{"compound": "TaNbSe3", "space_group": "P2_1/m", "system": "pressurized to 2 GPa", "method": "DFT (PBE)", "lattice constant a [Å]": 6.574, "lattice constant b [Å]": 3.405, "lattice constant c [Å]": 9.181, "density [g/cm³]": 8.497, "mean distance to the nearest neighbour [Å]": 2.576, "shortest distance from Se to its first shell of neighbours [Å]": 2.527}
{"compound": "Li2InSn", "space_group": "Fm-3m", "system": "pressurized to 8 GPa", "method": "PET-OMAD-S (machine-learned potential)", "lowest optical phonon at the zone centre (negative if imaginary) [cm⁻¹]": 112.7}
{"compound": "AlB3N4", "space_group": "Imm2", "method": "DFT (PBE)", "calculated band gap [eV]": 2.27}
{"compound": "β-CoAl", "method": "DFT (PBEsol)", "Poisson's ratio (Hill average)": 0.249, "longitudinal speed of sound in a polycrystal [km/s]": 7.467, "transverse speed of sound in a polycrystal [km/s]": 4.316, "elastic Debye temperature [K]": 634.9, "experimental value": "Debye temperature = 630 K (calorimetric, adiabatic low-temperature calorimetry)"}
{"compound": "Co3PtPd8Ni4", "space_group": "R3m", "method": "DFT (PBEsol)", "magnetic moment [μB/atom]": 0.68}
{"compound": "Pb2Si3C3Sn2", "space_group": "R3m", "method": "SevenNet-0 (machine-learned potential)", "remark": "doubtful: it includes the strain energy of another functional's geometry", "formation energy [eV/atom]": 0.33}
{"compound": "L10 MnGa", "space_group": "P4/mmm", "system": "pressurized to 6 GPa", "method": "r2SCAN meta-GGA", "magnetic moment [μB/atom]": 1.37}
{"compound": "Co2NiSi6", "space_group": "P-3m1", "method": "vdW-DF-cx", "calculated band gap [eV]": 0.00}
{"compound": "SrZn2Ag", "space_group": "P4/mmm", "method": "DFT (PBEsol)", "volume [Å³/atom]": 20.7}
{"compound": "MgSn3O4", "space_group": "P4mm", "system": "pressurized to 6 GPa", "method": "PBE+D3(BJ)", "change in volume [%]": -13.09}
{"compound": "wurtzite ZnO", "space_group": "P6_3mc", "system": "uniaxial strain ∥ [1-100]: +1%", "method": "Tersoff (force field)", "remark": "without LO-TO splitting", "highest zone-center phonon [cm-1]": 676, "experimental value": "unstrained ZnO (P63mc): highest zone-centre phonon = 551.7 cm⁻¹ (single crystal, 10 K, inelastic neutron scattering)"}
{"compound": "PdAs2S6", "space_group": "C2/m", "method": "SevenNet-l3i5 (machine-learned potential)", "remark": "doubtful: it includes the strain energy of another functional's geometry", "formation energy [eV/atom]": 0.01}
{"compound": "4H-SnS2", "method": "MACE-MPA-0+D3(BJ) (machine-learned potential)", "volume [Å³/atom]": 22.2}
{"compound": "Co4NiSi10", "space_group": "R-3m", "system": "+0.8% equibiaxial strain in (10-10)", "method": "r2SCAN meta-GGA", "density of states within about 0.4 eV of the Fermi level [states/eV per atom]": 0.265, "energy relative to the unstrained cell [meV/atom]": 1.625, "mean in-plane stress, positive in tension [GPa]": 2.505}
{"compound": "Na3ScF2Cl4", "space_group": "I4/mmm", "method": "PBE0", "remark": "doubtful: the step to a band edge, which was taken from another method's bands, may not hold here", "calculated band gap [eV]": 6.51}
{"compound": "Ni8GeSi7", "space_group": "Pm", "system": "-2% equibiaxial strain in (100)", "method": "MACE-MPA-0 (machine-learned potential)", "energy relative to the unstrained cell [meV/atom]": 7.949, "mean in-plane stress, positive in tension [GPa]": -5.327}